Task: estimate the r2SCAN+D3(BJ)-ATM result for beta-bismuth arsenate (-1.5% biaxial strain in the (110) plane).
Answer: volume 12.4 Å³ per atom
In experiments on unstrained BiAsO4 (I41/a), the volume is 12.58 Å³/atom (diffraction).

Task: estimate the r²SCAN result for NbSbO$_5$ (#85).
Answer: formation energy -2.03 eV per atom

Q: What does optB88-vdW give for LaPdGaN (P4/nmm)?
A: The density of states within about 0.2 eV of the Fermi level is 0.325 states/eV per atom.

Q: What does HSE06 give for intermetallic Sc$_4$AlGa$_3$ (#8) (at 20 GPa)?
A: The theoretical band gap is 0.00 eV.